Simulation summary

GaAlPSb (Pmm2) / DFT-PBE / volume 25.2 Å³/atom
intermetallic Fe₂Co₅Ni (P4/mmm), -2% uniaxial deformation along [001] / DFT-PBEsol / density of states within about 0.2 eV of the Fermi level 1.125 states/eV per atom / spin polarisation near the Fermi level -58.09 % / largest spin moment on one atom 2.333 μB / energy relative to the unstrained cell 2.571 meV/atom / uniaxial stress, positive in tension -3.448 GPa
LiNO₃ (R3̄c) / PBEsol+D3(BJ) / calculated band gap 3.06 eV
CdSiS₂ (P6̄m2) / rSCAN (remark: doubtful: it includes the strain energy of another functional's geometry) / formation energy -0.18 eV/atom
cubic ReO₃ (Pm3̄m), starting from the R3̄c structure / DFT-r2SCAN / volume 13.1 Å³/atom [observed: volume = 13.02 Å³/atom (diffraction)]
Se (Pbam) / PBE+D3(BJ) / density of states within about 0.2 eV of the Fermi level 0.473 states/eV per atom / energy relative to the P3221 structure 102.7 meV/atom
Ta4NbC5 (I4/mmm), at 4 GPa / DFT-PBE / change in volume -1.222 %
lead magnesium iron oxide Pb₂MgFeO₄ (Pmmm) / DFT-PBEsol / volume 14.0 Å³/atom
indium gallium aluminum nitride In₃GaAlN₅ (Cm) / revPBE+D3(BJ) / calculated band gap 0.40 eV
1T-TiTe₂ (P3̄m1), +1.2% uniaxial deformation along [11̄00] / DFT (LDA) / density of states within about 0.2 eV of the Fermi level 0.457 states/eV per atom / mean Fermi velocity 4.435 10⁵ m/s / energy relative to the unstrained cell 0.938 meV/atom / uniaxial stress, positive in tension 0.960 GPa
SnGeSeTe (Pmm2), -0.75% isotropic strain within the (001) plane / DFT (LDA) / lowest optical phonon at the zone centre (negative if imaginary) 37.39 cm⁻¹
γ-TiCu (P4/nmm), at a pressure of 10 GPa / DFT-PBEsol / lattice constant a 3.012 Å / lattice constant c 5.738 Å / density 7.106 g/cm³ / mean distance to the nearest neighbour 2.515 Å / shortest distance from Cu to its first shell of neighbours 2.475 Å / longest distance from Cu to its first shell of neighbours 2.671 Å [observed: TiCu (amorphous) at ambient pressure: density = 6.25 g/cm³; TiCu (γ, B11, P4/nmm) at ambient pressure: a = 3.12, c = 5.9 Å]
MgCdSSe (P3m1) / DFT-PBEsol / formation energy -0.93 eV/atom
cristobalite-type BPO₄ / DFT-r2SCAN / elastic constant C33 177.8 GPa / elastic constant C44 69.72 GPa / Poisson's ratio (Hill average) 0.118 / longitudinal speed of sound in a polycrystal 7.377 km/s / transverse speed of sound in a polycrystal 4.856 km/s / elastic Debye temperature 722.3 K
GeSi₇C₈ (P3m1), +1.5% uniaxial deformation along [0001] / DFT-PBE / volume 10.8 Å³/atom
intermetallic MgPb (R3̄m) / DFT-PBE / elastic constant C33 55.51 GPa / elastic constant C44 14.24 GPa / Poisson's ratio (Hill average) 0.336 / longitudinal speed of sound in a polycrystal 2.793 km/s / transverse speed of sound in a polycrystal 1.389 km/s / elastic Debye temperature 154.8 K